| compound | symmetry | case | method | V/N [Å³/atom] | experiment |
|---|---|---|---|---|---|
| freboldite (cobalt monoselenide) | - | - | DFT (r2SCAN) | 16 | volume 15.12 Å³/atom (diffraction) |
| LaRu<sub>3</sub>C | Pm-3m | - | DFT (PBE) | 15 | - |
| Tl6ThI10 | C2/m | - | r2SCAN+rVV10 | 45 | - |
| K<sub>3</sub>Mn<sub>2</sub>CrO<sub>6</sub> | C2/m | - | r2SCAN+U+rVV10 | 12 | - |
| TiNi2Si2 | I4/mmm | no spin | DFT (r2SCAN) | 13 | - |
| Rb<sub>3</sub>Lu<sub>2</sub>Br<sub>9</sub> | P-3m1 | - | r2SCAN+rVV10 | 34 | - |
| LiMnVO<sub>4</sub> | I2<sub>1</sub>2<sub>1</sub>2<sub>1</sub> | - | r2SCAN+U | 12 | LiMnVO4 (Cmcm): volume 11.45 Å³/atom (297 K, diffraction) |
| RaIBr | P4/nmm | - | r2SCAN+rVV10 | 40 | - |